crystal; symmetry; theory; result; measured
BaGd2ZnO5; Pnma; r2SCAN+D4, with HSE06's ε∞; static ε_r 21; static permittivity = 17.2 (ceramic, at 9.8 GHz)
B20 CoSi; P213; MS2; E_f -0.4 eV atom⁻¹; formation enthalpy = -100 kJ/mol (298 K)
NdTe2; P4/nmm; DFT-PBE; "cell length a 4.503 Å; lattice constant c 9.201 Å"; a = 4.413, c = 9.026 Å (diffraction)
K3NaSn3Se8; P4/nbm; r2SCANh; E_f -0.9 eV atom⁻¹; -
CsNO3; P31; r2SCAN+D4; atomic volume 17 Å³ per atom; volume = 17.70 Å³/atom (diffraction)
SmBiW2O9; Pnma; DFT (LDA); "cell length a 32.197 Å; b-axis lattice constant 5.612 Å; lattice constant c 3.909 Å"; a = 32.38, b = 5.664, c = 3.996 Å (293 K, diffraction, on the paper's own axes)
InSb2S4Cl; C2/m; r2SCAN+rVV10, corrected for spin-orbit coupling; calculated E_g 1.7 eV; band gap = 1.8 eV (UV-vis diffuse reflectance)
cubic BaZrO3; Pm-3m; DFT-r2SCAN; optical dielectric constant 4.48; electronic permittivity = 4
α-SrSiO3; C2/c; r2SCAN+D4; "cell length a 12.301 Å; b-axis lattice constant 7.126 Å; lattice constant c 10.874 Å; lattice parameter β 111.57 degrees"; a = 12.305, b = 7.129, c = 10.861 Å (single crystal, single-crystal diffraction, on the paper's own axes)
Heusler Pd2ZrAl; -; AM05; cell length a 6.381 Å; a = 6.39 Å (L2_1, polycrystal, powder XRD Rietveld)
fluorite CdF2; Fm-3m; LAK; E_f -2.7 eV atom⁻¹; formation enthalpy = -697.1 kJ/mol (298 K)
B20 PtAl; -; PBE+D3; E_f -1.1 eV atom⁻¹; formation enthalpy = -47.95 kcal/mol (298 K)
L12 TaRh3; -; DFT-HSE06; atomic volume 14 Å³ per atom; volume = 14.38 Å³/atom (diffraction)
tetragonal Heusler Rh2FeSn; -; PET-OMATPES (a learned potential that was trained on r2SCAN), at its own relaxed structure and not DFT's; E_f -0.4 eV atom⁻¹; -
Sc3CrO6; R-3; DFT-r2SCAN; atomic volume 11 Å³ per atom; -
face-centered cubic Pb; -; DFT-r2SCAN; atomic volume 31 Å³ per atom; volume = 30.32 Å³/atom (diffraction)